First-principles data

## NiPd4GaGe2 (I4/mcm), no spin
DFT (r2SCAN) results
formation energy from the elements: -0.42 eV atom⁻¹

## Lu2O2Te (P-3m1)
DFT (r2SCAN) results
formation energy from the elements: -3.08 eV atom⁻¹

## Pd5GaPb (P4/mmm)
DFT (r2SCAN) results
formation energy from the elements: -0.40 eV atom⁻¹

## Ti3OsIr2Ga3 (P-62m)
DFT (r2SCAN) results
formation energy from the elements: -0.73 eV atom⁻¹

## PtBrCl2 (C2/m)
r2SCAN+rVV10 results
formation energy from the elements: -0.46 eV atom⁻¹

## Li3AlF6 (lithium hexafluoroaluminate) (R3)
DFT-PBEsol results
formation energy from the elements: -3.22 eV atom⁻¹
lab value: Li3AlF6 (C2/c): formation enthalpy -3384 kJ/mol (298 K, NIST-JANAF thermochemical tables)

## Mn3As4 (C2/m)
DFT (r2SCAN) results
formation energy from the elements: -0.32 eV atom⁻¹

## PtGaO2 (R-3m)
DFT (r2SCAN) results
formation energy from the elements: -1.40 eV atom⁻¹

## SrU2O7 (R-3m)
DFT (r2SCAN) results
formation energy from the elements: -3.33 eV atom⁻¹

## MgCr2O4 (magnesium chromite) (Cmcm)
r2SCAN+U results
formation energy from the elements: -2.52 eV atom⁻¹
lab value: MgCr2O4 (spinel, Fd-3m): formation enthalpy -1777.8 kJ/mol (298 K)

## AgAlS2 (silver aluminum sulfide) (P3m1)
DFT (r2SCAN) results
formation energy from the elements: -0.84 eV atom⁻¹

## SBr3Cl (Pc)
rev-vdW-DF2 results
formation energy from the elements: -0.08 eV atom⁻¹

## Ba(H2O2)2(O2) (C2/c)
DFT (r2SCAN) results
formation energy from the elements: -0.95 eV atom⁻¹

## BaBeF4 (barium tetrafluoroberyllate) (I4_1/a)
DFT (r2SCAN) results
formation energy from the elements: -3.90 eV atom⁻¹

## PbSO4 (lead sulfate) (I4_1/a)
DFT-PBEsol results
formation energy from the elements: -1.49 eV atom⁻¹
lab value: PbSO4 (anglesite, Pnma): formation enthalpy -919.94 kJ/mol (298 K)

## cinnabar-type mercury selenide (P3_221)
r2SCAN+D4 results
formation energy from the elements: -0.26 eV atom⁻¹
lab value: HgSe (F-43m): formation enthalpy -10.4 kcal/mol (298 K)

## BaZnPF (P4/nmm)
DFT (r2SCAN) results
formation energy from the elements: -2.11 eV atom⁻¹

## KCu4As (Cmcm)
r2SCAN+rVV10 results
formation energy from the elements: -0.13 eV atom⁻¹

## rhombohedral perovskite cesium germanium chloride
hybrid DFT (HSE06) results
formation energy from the elements: -1.42 eV atom⁻¹

## Cs2Hg3Sn2S8 (P-1)
r2SCAN+rVV10 results
formation energy from the elements: -0.67 eV atom⁻¹

## KInSnTe4 (I222)
r2SCAN+rVV10 results
formation energy from the elements: -0.56 eV atom⁻¹

## TeO2 (tellurium dioxide) (P2_1/c)
DFT-PBEsol results
formation energy from the elements: -1.06 eV atom⁻¹
lab value: TeO2 (P41212): formation enthalpy -323.6 kJ/mol (298 K)

## Re3BeAlSi4 (C2)
DFT (r2SCAN) results
formation energy from the elements: -0.40 eV atom⁻¹

## Y3Pb2Ge3 (Cmcm)
r2SCAN+rVV10 results
formation energy from the elements: -0.70 eV atom⁻¹